Simulation summary

With rVV10, we obtain for AsSeCl [C2/m] (at 4 GPa) a theoretical smallest direct gap of 1.269 eV.
With r²SCAN, we obtain for Pb2SnSTe2 [P3m1] (+1.6% biaxial strain in the (0001) plane) a theoretical smallest direct gap of 0.688 eV.
Calculations on HfCu4Zn [F-43m] with LDA yield an energy of formation of -0.2 eV per atom.
With HSE06, we obtain for InI [Cmcm] a lattice constant a of 4.862 Å, a lattice constant b of 12.96 Å, a lattice constant c of 4.901 Å, a density of 5.199 g/cm³ and a mean distance to the nearest neighbour of 3.231 Å. Experiment gives it a = 4.75, b = 12.76, c = 4.91 Å (diffraction, on the paper's own axes) and a density of 5.32 g/cm³.
Calculations on Ni2PbO4 [Fd-3m] with HSE06 yield an energy of formation of -1.2 eV per atom.
With PBEsol, we obtain for In2PbBr6 [R3] a static permittivity of 14.
With r²SCAN, we obtain for hexagonal-diamond Ge [P6_3/mmc] a lattice constant a of 3.997 Å, a lattice constant c of 6.600 Å, a density of 5.285 g/cm³ and a mean distance to the nearest neighbour of 2.452 Å. In experiments on Ge (P63/mmc), a = 3.986, c = 6.577 Å (nanostructure, synchrotron X-ray diffraction). In experiments on Ge (diamond, Fd-3m), the density is 5.35 g/cm³ (293 K).
With r²SCAN, we obtain for Mg3Hf2TiIr3Ga3 [Imm2] (+3.6% biaxial strain in the (001) plane, other dimensions held) an energy relative to the unstrained cell of 38.03 meV/atom and a mean in-plane stress, positive in tension of 9.847 GPa.
Calculations on MgTa3B8 [P6/mmm] with r²SCAN yield an energy of formation of -0.6 eV per atom.
Calculations on Ca2Mn3As2O2 [I-4m2] with PBEsol yield a lowest optical phonon at the zone centre (negative if imaginary) of 98.81 cm⁻¹.
Calculations on Si [P2_1/m] (at 2 GPa) with HSE06 yield a theoretical band gap of 0.8 eV. Measurements on Si (diamond structure, Fd-3m) at ambient pressure find a band gap of 1.12 eV.
Calculations on hcp Zn [P63/mmc] (started as Cmcm) with LDA yield a theoretical band gap of 0.0 eV. In experiments on Zn (P63/mmc), the band gap is 0 eV (a metal, no gap).
With MACE-MPA-0 (machine-learned potential), we obtain for CaZrSiGeO7 [P1] an energy of formation of -2.9 eV per atom.
Calculations on Na2YGaS4 [I-4] with r2SCAN+D3(BJ) (remark: doubtful: it relaxed to a cell whose proportions differ from the given one's by over 8%; without LO-TO splitting) yield a top optical phonon of 347 cm⁻¹.
Calculations on YCl [R-3m] with PBEsol (remark: doubtful: a missing or small moment may come from starting with too little spin, or none) yield a lowest optical phonon at the zone centre (negative if imaginary) of 46.60 cm⁻¹.
Calculations on ScAg3As2O8 [C2/m] (+3% uniaxial strain along [010], other dimensions held) with r²SCAN yield an energy relative to the unstrained cell of 5.664 meV/atom and a uniaxial stress, positive in tension of 4.420 GPa.